First-principles data

Compound  Space group  System  Theory  Remark  Theoretical band gap [eV]  experimental value
CaB2F8  P-3m1  +1.6% biaxial strain in the (0001) plane, other dimensions held  rev-vdW-DF2  -  7.55  -
Sr2NbN3  C2/c  +2% biaxial strain in the (001) plane, other dimensions held  DFT-PBEsol  -  2.33  -
carbon monoxide  Pnma  at 2 GPa  HSE06+D3  -  6.71  -
Pb2ZrO4  I4/mmm  at 12 GPa  evGW0@PBEsol  -  2.33  -
BaAuGa2  Cmcm  -  DFT (LDA)  -  0.00  -
sodium metaaluminate  P6_3/mmc  on the lattice of AgAlO2  WC  -  1.90  -
Y3RuPb3Ge2  P-62m  -  v2-sregTM  -  0.00  -
Cu3HgTe4  P-43m  -  DFT-HSE06  -  0.00  -
FeSbTe  P2_1/c  +2.25% uniaxial strain along [100]  revPBE0  -  1.33  -
MoPt3  Pm-3m  -0.75% biaxial strain in the (001) plane  DFT-HSE06  -  0.00  -
AuPF6  Fm-3m  -  DFT-HSE06  -  3.25  -
In5AlN4P2  R3  -  DFT-PBEsol  -  0.00  -
Pb3ZrTiRuO9  Amm2  +2.4% biaxial strain in the (100) plane  PBEsol+U  -  0.00  -
SrIrCo  Imma  -  PBEsol+SOC  -  0.00  -
Rb2MnFeC6N6  Fm-3m  -  DFT-r2SCAN  -  2.88  -
ordered InSb0.5As0.5  P-6m2  at 1 GPa  DFT-PBEsol  -  0.00  InSb0.5As0.5 (alloy, zinc blende, F-43m): band gap 0.11 eV (film, 5 K, magneto-infrared transmission)
trigonal potassium fluorogermanate  -  -1.2% biaxial strain in the (0001) plane  HSE06@PBE  -  8.52  -
Rb2PbHfSe4  P1  -  GW (G₀W₀@r2SCAN)  -  1.95  -
C6H4ClBi3  P-1  -  HISS  -  0.74  -
NaMnAs2  I4/mmm  at 1.5 GPa  DFT-PBEsol  -  0.00  -
chalcopyrite AIS  I-42d  +0.75% biaxial strain in the (001) plane  DFT-HSE06  -  1.55  unstrained AgInS2 (chalcopyrite, I-42d): band gap 1.9 eV
HfTiSe2Te2  Cm  -  r2SCAN+D3(BJ)  -  0.00  -
Ti2TaV3C4  P-3m1  at 16 GPa  HISS  doubtful: the cell isn't fully relaxed  0.00  -
ScNbMnFe  F-43m  -  vdW-DF-cx  -  0.00  -